{"formula": "SrCu3Hf4O12", "sg": "Im-3", "xc": "r2SCAN+U", "shear elastic modulus [GPa]": 105, "E [GPa]": 270}
{"formula": "InPS4", "sg": "I-4", "measured": "volume 23.87 Å³/atom (diffraction)", "xc": "HSE06", "volume [Å³/atom]": 25.4}
{"formula": "(331)-oriented L21 Co2ZrAl surface", "xc": "r2SCAN", "electron work function [eV]": 3.72}
{"formula": "Hf5TiC6", "sg": "C2/m", "xc": "r2SCAN", "incompressibility [GPa]": 245}
{"formula": "(110)-oriented Co2InGe surface", "sg": "Fm-3m", "xc": "r2SCAN", "γ_surf [J m-2]": 0.88}
{"formula": "Ca2ZnGe3", "sg": "P6_3/mmc", "xc": "r2SCAN", "ρ [g cm⁻³]": 4.52, "energy above the lowest-energy combination of other phases [meV/atom]": 17, "cohesive energy E_c [eV atom⁻¹]": 3.45, "density of states at the Fermi level [per eV per atom]": 0.11}
{"formula": "Na2MgBr4", "sg": "Cmmm", "xc": "diffusion Monte Carlo on cohesion (with LDA's fixed nodes)", "cohesive energy E_coh from diffusion quantum Monte Carlo [eV atom⁻¹]": 3.128}
{"formula": "Zr6Nb2O17", "sg": "C2", "xc": "r2SCAN", "E_f [eV atom⁻¹]": -3.48}
{"formula": "(100)-oriented Pd3Au7 surface", "sg": "C2/m", "xc": "r2SCAN", "electron work function [eV]": 5.00}
{"formula": "TaCo2Ni", "sg": "R-3m", "xc": "r2SCAN", "ρ [g cm⁻³]": 12.54, "cohesive energy E_c [eV atom⁻¹]": 5.70, "density of states at the Fermi level [per eV per atom]": 0.46}
{"formula": "tetragonal ruthenium sesquisilicide", "sg": "P-4c2", "xc": "HSE06", "net spin moment [Bohr magnetons per atom]": 0.00}
{"formula": "Al3BN4", "sg": "Cm", "xc": "r2SCAN", "ρ [g cm⁻³]": 3.30, "energy above the lowest-energy combination of other phases [meV/atom]": 259, "cohesive energy E_c [eV atom⁻¹]": 5.82}